## Li16Ca8Si7O28(O2)2 in I-42m, (101) surface
r2SCAN meta-GGA results
surface energy per unit area: 0.86 J/m2

## UO2Cl2·H2O in P21/m
r²SCAN+rVV10 results
magnetic moment: 0.00 μ_B/atom

## Mg3TeSe2 in P-3m1
r2SCAN meta-GGA results
modulus of elasticity in shear: 41 GPa
elastic modulus (E): 100 GPa

## Mo5O2S8 in Cmcm
the study of doping limits (r²SCAN+rVV10, against HSE06's band edges) results
CBM energy minus n-type Fermi-level pinning energy: -0.94 eV

## Nb2CI2 in P-3m1
r²SCAN+D4 results
bulk modulus B_0: 50 GPa

## Ti3VC3N(102) slab in Pmmm
r2SCAN meta-GGA results
vacuum work function: 3.70 eV

## MgIn2S4 in Pnma
r2SCAN meta-GGA results
volume: 22.3 Å3/atom
measured: MgIn2S4 (Fd-3m): volume 21.80 Å³/atom (diffraction)

## Ti20Ga7Sn8 in Pmma
r2SCAN meta-GGA results
remark: the magnetic order is undecided
magnetic moment: 0.00 μ_B/atom

## Ag3As2O6(11-21) slab in P63/mcm
r2SCAN meta-GGA results
surface energy per unit area: 0.29 J/m2

## IrSbTe in P213
HSE06 hybrid DFT results
computed direct band gap: 1.60 eV
computed band gap in the presence of spin-orbit coupling: 1.19 eV

## AuGa31As8P24(11-20) slab in R3m
r2SCAN meta-GGA results
surface energy per unit area: 0.82 J/m2

## Rb3GdSc2O6 in I-42d
HSE06 hybrid DFT results
computed E_g: 4.66 eV

## Au4Ga2Ge7 in Amm2
r2SCAN meta-GGA results
computed E_g: 0.00 eV

## LuSc7RuPd5CuAu in P4/nmm
r2SCAN meta-GGA results
modulus of elasticity in shear: 43 GPa
elastic modulus (E): 114 GPa

## KSmP2S6 in P21
r2SCAN meta-GGA results
volume: 24.4 Å3/atom

## NaBa2CoN3 in P21/m
r2SCAN meta-GGA results
density: 4.28 g/cm^3
energy above the convex hull of competing phases: 93 meV atom⁻¹
cohesive energy of the solid: 3.90 eV atom⁻¹

## Na3Sb2Te2O12F in Cm
r2SCAN meta-GGA results
computed E_g: 1.22 eV

## ZnBe3Se4(110) slab in Pmn21
r²SCAN+rVV10 results
surface energy per unit area: 0.60 J/m2

## Y2Ru3Ir in R-3m
r2SCAN meta-GGA results
bulk modulus B_0: 180 GPa

## AgVWO6 in P-1
r2SCAN meta-GGA results
volume: 12.9 Å3/atom

## Sr8Zn4Ta3SbO20F4(011) slab in P1
r²SCAN+rVV10 results
surface energy per unit area: 1.22 J/m2

## SrMgGe in P4/nmm
r2SCAN meta-GGA results
bulk modulus B_0: 44 GPa

## Mg7Be8GaS16 in P2
r²SCANh results
computed E_g: 1.75 eV

## GeS in P31c
HSE06 hybrid DFT results
computed E_g: 0.70 eV
measured: GeS (orthorhombic, Pnma): band gap 1.74 eV (4.2 K)

## InAlSi2Se4S2 in C2
r²SCAN+rVV10 results
density: 4.19 g/cm^3
energy above the convex hull of competing phases: 42 meV atom⁻¹
cohesive energy of the solid: 4.00 eV atom⁻¹

## Th2CdZnAs2N2 in P4/nmm
r²SCAN+rVV10 results
computed E_g: 0.54 eV

## KAg2SbS4 in I-42m
a fit to the RPA's screening (on r²SCAN's bands) results
inverse screening length μ: 1.22 Å⁻¹

## Cu2NiFeS4 in P-42m
HSE06 hybrid DFT results
computed direct band gap: 0.70 eV

## KBaScMoO6(001) slab in P42/mmc
r2SCAN meta-GGA results
ionisation energy: 4.27 eV

## CuPdO2 in Pmmm
r2SCAN meta-GGA results
volume: 11.7 Å3/atom

## CeZnZr3N6 in Cmc21
r2SCAN meta-GGA results
modulus of elasticity in shear: 97 GPa
elastic modulus (E): 248 GPa

## GaSi2O4(AsO4) in P32
r²SCAN+rVV10 results
volume: 12.8 Å3/atom